First-principles data

DFT (PBEsol) predicts that the (110) surface of Cd2ZnSe3 [Cmc21] (12.3 Å film) has a calculated direct band gap of 1.390 eV. Experiment gives bulk Cd2ZnSe3 (alloy, P63mc) a band gap of 1.99 eV (295 K, photoluminescence).
r2SCAN+rVV10 gives a (0 1 0)-oriented surface of laurionite-type HPbOI (film 6.3 angstroms in thickness) a calculated direct band gap of 3.313 eV.
HSE06 hybrid DFT gives NaBi2NbO6 [P21/c] a calculated direct band gap of 3.586 eV.
mBEEF gives ordered GeSe0.5Te0.5 [Pmc21, No. 26] a calculated direct band gap of 0.948 eV.
HSE06 hybrid DFT predicts that a (110) film of HfO2 (about 11 Å thick) has a calculated direct band gap of 5.326 eV.
r2SCAN meta-GGA predicts that Au2SeCl2 [P-1, No. 2] has a calculated direct band gap of 1.014 eV.
HSE06 hybrid DFT predicts that a (11-20)-oriented surface of hexagonal delafossite YCuO2 (film 8.8 angstroms in thickness) has a calculated direct band gap of 3.370 eV.
r2SCAN meta-GGA predicts that CsSnS3 [P-1, No. 2] has a calculated direct band gap of 2.202 eV. As measured, CsSnS3 (P-1) has a band gap of 2.44 eV (triclinic).
rVV10 gives a 2D sheet of ZrSe2Br2 [P-1, No. 2] (1-layer slab) a calculated direct band gap of 1.469 eV.
HSEsol gives a sheet of Hf3TiSe8 [P2/m] (1 layer) a calculated direct band gap of 0.789 eV.
DFT (PBEsol) gives a (11-20)-oriented surface of ordered In0.6Ga0.4P0.4Sb0.6 [R3m, No. 160] (film 6.5 angstroms in thickness) a calculated direct band gap of 0.368 eV.
HSE06 hybrid DFT predicts that a (1 1 0)-oriented surface of silver astatide (AgAt) [F-43m, No. 216] (film 7.0 angstroms in thickness) has a calculated direct band gap of 2.341 eV.
DFT-LDA predicts that GeBi2Se4 [R3m, No. 160] has a calculated direct band gap of 0.391 eV.
DFT-LDA predicts that the (010) surface of KAsF6 [C2/m] (11.5 Å film) has a calculated direct band gap of 5.571 eV.
HSE06 hybrid DFT predicts that In4AlP2Sb3 [Cm] has a calculated direct band gap of 0.544 eV.
HISS gives La2TaN3O [Immm, No. 71] a calculated direct band gap of 1.789 eV and a hole eff. mass (directional harmonic avg.) of 0.398 mₑ.